Computed values

Crystal, Space group, System, Theory, Remark, Result, lab value
Ti2SnSi3O12, P1, -, DFT (PBEsol), -, ΔEf -2.6 eV per atom, -
Pb2SO5, C2/m, -, r2SCAN meta-GGA, -, volume per atom 15 Å3/atom, volume 15.61 Å³/atom (diffraction)
BaSr2Si6N2O12, P-3, -, MACE-MPA-0+D3(BJ) (machine-learned potential), -, Hill shear modulus 37.05 GPa; Young's modulus (Voigt–Reuss–Hill average) 94.69 GPa; single-crystal elastic constant C11 158.8 GPa; single-crystal elastic constant C12 55.36 GPa; single-crystal elastic constant C13 29.93 GPa; single-crystal elastic constant C33 109.5 GPa, -
W2MoS3Se3, Cm, "atomically thin sheet, 2-layer", DFT-LDA, doubtful, valence band maximum below the vacuum level 4.9 eV, -